Computed values

PBE gives γ-N4Sn3 a mean atomic volume of 13.6 Å³ per atom. AM05 predicts that MgAgAs-type LuNiSb (remark: without LO-TO splitting) has a top zone-centre optical mode of 213 1/cm. Stillinger-Weber (force field) predicts that HgTe2Zn [P-4m2] (-2.25% axial strain in the [110] direction) has a mean atomic volume of 30.8 Å³ per atom. When BiNbO4 (Pnna) is measured, the highest zone-centre phonon is 894 cm⁻¹ (powder, Raman scattering at room temperature). MACE-MPA-0 (machine-learned potential) predicts that BiNbO4 [P-4m2] (remark: without LO-TO splitting) has a top zone-centre optical mode of 589 1/cm. PBEsol gives In2GaAlSe6 [P-6m2] a mean atomic volume of 24.3 Å³ per atom. PBE predicts that Li2NbO6Os [R3] has a DOS within ~0.2 eV of E_F of 0.380 states/eV per atom, a spin polarisation in the vicinity of the Fermi level of 43.80 % and a maximum local spin moment of 1.514 μB. HSE03 gives a sheet of CoIrCl6 a computed electronic band gap of 2.21 eV. PBEsol predicts that WMo [R-3m] (on the lattice of NbMo) has a DOS within ~0.2 eV of E_F of 0.751 states/eV per atom and an average electron speed at the Fermi level of 7.024 10⁵ m/s. Experimentally, unstrained CuC5N3H4S (P21) has a volume of 12.08 Å³/atom (293 K, diffraction). PET-MAD-S 1.6+D3(BJ) (machine-learned potential) gives CuC5N3H4S [P2_1] ((001) plane strained biaxially by +1%) a mean atomic volume of 11.5 Å³ per atom. PBEsol gives Co3FeMnNi3 [R-3m] a total magnetic moment per atom of 1.46 μB/atom. PBE gives Lu2ScAlO6 [P4/mmm] a m_e* of 0.45 m₀. PBEsol gives SnGe2Si3N8 [C2/m] a mean atomic volume of 9.6 Å³ per atom. LDA gives low quartz (O2Si) ((0001) plane strained biaxially by +1.6%) an ε_zz (z normal to the (0001) plane) of -0.280 %. revPBE gives a 2D sheet of PtSe2 a computed electronic band gap of 1.36 eV. In the lab, In0.5Ga0.5N (alloy, wurtzite, P63mc) shows a band gap of 1.75 eV (film, 295 K, optical absorption). PBEsol predicts that GaInN2 [P3m1] (+1.5% axial strain along [1-100] at fixed cross-section) has a computed electronic band gap of 0.24 eV. Measurements on unstrained S2W (P63/mmc) find a volume of 17.68 Å³/atom (diffraction). PBE+D3(BJ) predicts that S2W [P6_3/mmc] (-1% axial strain in the [11-20] direction) has a mean atomic volume of 17.3 Å³ per atom. SCAN gives a 2D sheet of MoO6W (remark: doubtful) an electron affinity of 7.62 eV. PBEsol predicts that I2NbSe16Ta3 [F222] (-2% axial strain in the [001] direction) has a maximum distance from Ta to its first-shell neighbors of 2.705 Å and an average transverse strain of 0.322 %. PBEsol predicts that Ba2CoMoO6 [Fm-3m] ((001) plane strained biaxially by -1%) has a computed electronic band gap of 0.00 eV. PBE+D3(BJ) predicts that TiSnSe4 [P-3m1] (+1.5% biaxial strain in the (0001) plane) has a DOS within ~0.2 eV of E_F of 0.212 states/eV per atom, a ΔE vs. the undeformed cell of 3.443 meV atom⁻¹ and a mean biaxial stress (tension positive) of 1.765 GPa. GFN1-xTB (tight binding) gives Mo3S8W [Pmm2] ((010) plane strained biaxially by +3%) (remark: doubtful: it relaxed to a cell whose proportions differ from the given one's by over 8%) a m_e* of 0.77 m₀. SevenNet-l3i5 (machine-learned potential) gives rhombohedral AlBiO3 [R3c] a mean atomic volume of 11.3 Å³ per atom. PBE gives AlOs2Ta [Fm-3m] (constrained to the VOs2Al lattice) a DOS within ~0.2 eV of E_F of 0.061 states/eV per atom. PBEsol predicts that NTaW [P3m1] has an E_form of -0.47 eV atom⁻¹.